DFT results

| Crystal | Symmetry | System | Method | Computed band gap [eV] | observed |
|---|---|---|---|---|---|
| Rh2O3 (dirhodium trioxide) | R-3c, No. 167 | (0001) surface plane, 14.0 Å thick film | r²SCAN+D3(BJ) | 0.73 | bulk Rh2O3 (I, R-3c): band gap 1.4 eV |
| Cd3In | R-3m, No. 166 | (10-10) surface plane, 5.8 Å thick film | PBE | 0.00 | - |
| In2TeS | - | two-dimensional (2D) nanosheet | HSE06 | 1.62 | - |
| Mg3PbO4 | I4mm, No. 107 | - | LDA | 2.46 | - |
| rutile (titanium(IV) oxide) | - | - | r²SCAN+rVV10 | 2.21 | band gap 3.05 eV (rutile) |
| tetragonal cesium hydrogen fluoride | - | - | r²SCAN | 7.36 | - |
| HfZrSe4 | P2_1/m, No. 11 | - | HSE06@PBE | 1.47 | - |
| WO3 | Pm-3m | - | PBEsol | 0.58 | WO3 (phase not stated): band gap 2.8 eV (orthorhombic) |
| SnCN2H5IBr2 | Pm | - | PBEsol+D3 | 1.09 | - |
| KBrF6 (potassium hexafluorobromate(V)) | R-3, No. 148 | - | HSE06@PBE | 5.22 | - |
| Sb4Se3Te3 | Pm, No. 6 | two-dimensional (2D) nanosheet, layer count 2 | LDA | 0.45 | bulk Sb2Se1.5Te1.5 (alloy): optical gap 0.09 eV (optical properties) |
| AuAg3 | - | slab cut parallel to the (111) plane, approximately 10 Å thick, with Cd on the outermost Ag sites | PBE | 0.00 | - |